DFT results

When the (010) NO2SbF6 surface (Cmmm) is calculated with r2SCAN+rVV10, the surface energy per unit area is 0.17 J/m².

We ran DFT-r2SCAN on Sn2LiAs2 (R-3m) and found that its density is 5.51 g/cm³, its energy above the lowest-energy combination of other phases is 7 meV atom⁻¹, its E_coh is 3.06 eV per atom and its density of states at the Fermi level is 0.32 per eV per atom.

We ran DFT-r2SCAN on Be4TeSe3 (P-43m) and found that its calculated VBM–CBM gap is 2.49 eV.

When Li5Sn2Bi (P4/mmm) is calculated with r2SCAN+rVV10, from the optical spectrum, the free-carrier plasma frequency ω_p is 5.95 eV.

When In2Zn4LiNaTe8 (P-42m) is calculated with DFT-HSE06, the average volume per atom is 32.1 Å³/atom.

When 3R-MoS2 (R3m) is calculated with vdW-DF3-opt2, the average volume per atom is 17.7 Å³/atom. Experiment gives it a volume of 17.61 Å³/atom (diffraction).

We ran DFT-r2SCAN on BiMgCs (P2_13) and found that its heat of formation is -0.48 eV per atom.

When SnTiZr4O12 (P2_1) is calculated with DFT-r2SCAN, the average volume per atom is 11.6 Å³/atom.

When PbBa2TlO6 (Pmna) is calculated with r2SCAN+rVV10, the heat of formation is -1.77 eV per atom.

We ran r2SCAN+rVV10 on the (001) surface of Ag2ZnSnTeS3 (Cm) and found that its surface energy per unit area is 0.48 J/m².

We ran r2SCAN+U on V2HfO6 (C2/m) and found that its net spin moment is 0.00 Bohr magnetons per atom.

We ran DFT-r2SCAN on Li2MgHfNb2W3O18 (P3) and found that its hydrostatic piezoelectric coefficient d_h is 8.1 pC/N, its algebraically smallest principal piezoelectric strain constant under a polar-axis field is 0.0 pC/N, its highest piezoelectric charge constant in shear is 110.0 pC/N and its maximum thickness-shear mode (TSM) coupling k² is 58.2 %.

We ran DFT-r2SCAN on the (011) Sc2Lu2Te3Se2S2 surface (P-1) and found that its surface energy per unit area is 0.24 J/m².

We ran Boltzmann equation in r2SCAN on CrVO4-type VPO4 (Cmcm) (temperature: 300) and found that its mean ratio of phonon line width to phonon frequency at 300 K (DFT-BTE, r2SCAN) is 0.86 % and its fraction of the phonon thermal conductivity carried by interband tunneling at 300 K (r2SCAN BTE) is 1.19 %.

When NbF4 (I4/mmm) (temperature: 300) is calculated with Boltzmann equation in r2SCAN+rVV10 (remark: without scattering by spins), the average lattice thermal conductivity at 300 K (r2SCAN, dispersion-corrected for layered and chain structures) is 4.40 W/m-K, the lattice contribution to the thermal conductivity along the least conducting axis at 300 K, calculated by solving the BTE with the r²SCAN functional is 1.79 W/m-K and the highest-to-lowest directional ratio of lattice thermal conductivity κ_l at 300 K obtained by solving the BTE with r2SCAN force constants is 3.17.

When FeAlB2O6 (R-3) (temperature: 300, grain: 20) is calculated with r2SCAN+U, the relative weight of four-phonon processes in the scattering of heat-conducting phonons at 300 K (r2SCAN+U Boltzmann transport) is 3.2 % and the phonon mean free path at 50% cumulative lattice thermal conductivity at 300 K (BTE, r2SCAN+U) is 46.2 nm.